Calculated properties

Ba2ZrSnO6 (P4/mmm, #123) by mBJ -> mean electron effective mass 0.35 electron masses
NbHf3Se2Te6 (P3m1, #156) by rev-vdW-DF2 -> density of states within about 0.4 eV of the Fermi level 0.495 states/eV per atom
NbSiC2 (P3m1, #156), -1% biaxial strain in the (0001) plane by DFT (r2SCAN) -> lattice constant a 3.191 Å, lattice constant c 11.00 Å, density 4.964 g/cm³, mean distance to the nearest neighbour 1.960 Å, shortest distance from C to its first shell of neighbours 1.872 Å, longest distance from C to its first shell of neighbours 2.178 Å
WMoC2 (Pmm2), -1.6% uniaxial strain along [010] by DFT (r2SCAN) -> longest distance from W to its first shell of neighbours 2.195 Å, mean transverse strain 0.360 %
Li4AuCuSb2 (R3m) by optB88-vdW (remark: without LO-TO splitting) -> highest zone-center phonon frequency 377 cm⁻¹
Li2AgBi (F-43m, #216) by DFT (r2SCAN) -> lattice constant a 6.781 Å, density 7.046 g/cm³, mean distance to the nearest neighbour 2.936 Å, shortest distance from Ag to its first shell of neighbours 2.936 Å, longest distance from Ag to its first shell of neighbours 2.936 Å [experimental value: a = 6.736 Å (diffraction)]
LiBeAs (P4/nmm, #129) by SevenNet-l3i5 (machine-learned potential) -> volume 14.5 Å³ per atom [experimental value: volume 14.57 Å³/atom (diffraction)]
In4SbP3 (P-43m, #215), +2.4% biaxial strain in the (001) plane by DFT-PBE -> energy relative to the unstrained cell 7.127 meV/atom, mean in-plane stress, positive in tension 1.639 GPa
Pt2CuAu (Fm-3m, #225) by PET-MAD-S 1.6 (machine-learned potential) -> elastic constant C11 137.4 GPa, elastic constant C12 212.5 GPa, elastic constant C44 57.49 GPa
AgCu4As3S4 (Pm), at 4 GPa by DFT-PBE -> lattice constant a 5.176 Å, lattice constant b 3.783 Å, lattice constant c 11.43 Å, density 5.349 g/cm³, mean distance to the nearest neighbour 2.269 Å, shortest distance from S to its first shell of neighbours 2.204 Å
Tl2SbBi (P4/mmm, #123) by optB88-vdW -> density of states within about 0.2 eV of the Fermi level 0.497 states/eV per atom, mean Fermi velocity 6.391 10⁵ m/s
WMoTe4 (P-3m1, #164), +1.6% biaxial strain in the (0001) plane, other dimensions held by DFT-PBEsol (remark: doubtful) -> mean electron effective mass 0.77 electron masses